| Formula | Symmetry | Case | Method | Remark | Volume [Å³/atom] | experiment |
|---|---|---|---|---|---|---|
| Ba2CaAu | Amm2 | - | HSE06 | - | 46 | - |
| ZrMnCoGe | F-43m | +3% biaxial strain in the (001) plane | LDA | - | 13 | - |
| spinel cadmium indate | - | [001] axis strained uniaxially by +1% | PBE0 | - | 14 | unstrained CdIn2O4 (Fd-3m): volume 13.75 Å³/atom (diffraction) |
| tetragonal MgScNO | P4/mmm | at 12 GPa | PBEsol | - | 10 | - |
| tetragonal MnRuAl | P4/nmm | - | r2SCAN | - | 12 | - |
| tetragonal Sc4HfTiIn6 | I4/mmm | - | r2SCAN | - | 22 | - |
| NiGe | P63/mmc | - | r2SCAN | - | 14 | NiGe (Pnma): volume 13.40 Å³/atom (diffraction) |
| hexagonal AgSn2 | P63/mmc | - | HSE06 | - | 24 | - |
| tetragonal AgCuCdSiTe4 | I-4 | under biaxial strain of +1% in the (110) plane | mBEEF | - | 30 | - |
| trigonal TlZnInCl6 | P312 | - | PET-MAD-S 1.6 (machine-learned potential) | - | 29 | - |
| ZnPb2SnTe4 | P2/m | - | PBEsol | - | 30 | - |
| monoclinic Fe9Ge | C2/m | at 20 GPa | HSE06 | - | 11 | - |
| cubic magnesium silver antimonide | F-43m | - | r2SCAN | - | 23 | MgAgSb (I-4c2): volume 22.27 Å³/atom (diffraction) |
| trigonal HfTaNbC3 | P-3m1 | - | BLYP | - | 12 | - |
| monoclinic SnPtS2Te2 | P2/m | - | rVV10 | doubtful: it relaxed to a cell whose proportions differ from the given one's by over 8% | 26 | - |
| orthorhombic BaSr3Co2Pd2N2 | Fmmm | - | SG4 | - | 20 | - |